First-principles data

Ga-I, -4.5% biaxial strain in the (001) plane | PBEsol | lattice parameter a: 4.296 Å | mass density: 6.265 g cm⁻³ | average distance from each atom to its closest neighbor: 2.439 Å | shortest bond length from Ga to its first coordination sphere: 2.439 Å | strain component in the direction normal to (001): 4.455 % [expt.: Ga (A11, Cmce): a = 4.52 Å (293 K, on the paper's own axes); unstrained Ga (α, Cmce): density 5.9 g/cm³]
La1 Na1 O6 Sn2 in I-42m, tetragonal | PBE | lattice parameter a: 5.670 Å | unit-cell parameter c: 8.283 Å | mass density: 6.177 g cm⁻³ | average distance from each atom to its closest neighbor: 2.167 Å
C3 Ge1 Si3 Sn1 in Cm, monoclinic, +2.25% biaxial strain in the (001) plane | r²SCAN | lattice parameter a: 13.02 Å | lattice parameter b: 3.431 Å | unit-cell parameter c: 5.908 Å | mass density: 4.458 g cm⁻³ | average distance from each atom to its closest neighbor: 1.990 Å | shortest bond length from Si to its first coordination sphere: 1.887 Å
Mo1 N2 Ru2 Ti1 in P4mm, tetragonal | LDA | lattice parameter a: 2.950 Å | unit-cell parameter c: 7.909 Å | mass density: 9.021 g cm⁻³ | average distance from each atom to its closest neighbor: 1.989 Å
Ba3 Bi3 Ca2 in P-4m2, tetragonal | PBE | lattice parameter a: 4.941 Å | unit-cell parameter c: 13.73 Å | mass density: 5.543 g cm⁻³ | average distance from each atom to its closest neighbor: 3.528 Å
ordered Hf0.25Ti0.75Si in Pm, monoclinic, +0.75% biaxial strain in the (001) plane | PBE | lattice parameter a: 5.117 Å | lattice parameter b: 3.708 Å | unit-cell parameter c: 6.599 Å | mass density: 5.761 g cm⁻³ | average distance from each atom to its closest neighbor: 2.523 Å | shortest bond length from Ti to its first coordination sphere: 2.576 Å
Al1 In2 N6 Sc3 in C2/m, monoclinic, +1.5% biaxial strain in the (001) plane | PBE | lattice parameter a: 14.04 Å | lattice parameter b: 3.265 Å | unit-cell parameter c: 6.319 Å | mass density: 5.577 g cm⁻³ | average distance from each atom to its closest neighbor: 2.207 Å | shortest bond length from In to its first coordination sphere: 2.297 Å
Fe1 Na4 O3 in Cc, monoclinic | PBE+U | lattice parameter a: 11.13 Å | lattice parameter b: 5.868 Å | unit-cell parameter c: 8.258 Å | conventional unit cell angle β: 113.4 degrees [expt.: a = 10.967, b = 5.82, c = 8.224 Å (diffraction, on the paper's own axes)]
Al2 Ga1 N3 in Cm, monoclinic, -1.5% biaxial strain in the (010) plane | PBEsol | lattice parameter a: 11.31 Å | lattice parameter b: 3.169 Å | unit-cell parameter c: 7.308 Å | mass density: 4.347 g cm⁻³ | average distance from each atom to its closest neighbor: 1.887 Å | shortest bond length from Al to its first coordination sphere: 1.874 Å
Al1 In5 N6 in Cm, monoclinic | PBEsol | lattice parameter a: 12.74 Å | lattice parameter b: 3.456 Å | unit-cell parameter c: 8.214 Å | mass density: 6.508 g cm⁻³ | average distance from each atom to its closest neighbor: 2.063 Å | conventional unit cell angle β: 104.9 degrees
NbVO5 in Cm | PBEsol | lattice parameter a: 12.30 Å | lattice parameter b: 3.701 Å | unit-cell parameter c: 3.980 Å | mass density: 4.104 g cm⁻³ | average distance from each atom to its closest neighbor: 1.769 Å | conventional unit cell angle β: 90.82 degrees
CsCl-type FeRh | PBE | lattice parameter a: 3.006 Å | mass density: 9.708 g cm⁻³ | average distance from each atom to its closest neighbor: 2.603 Å [expt.: a = 2.99 Å (B2 (CsCl-type))]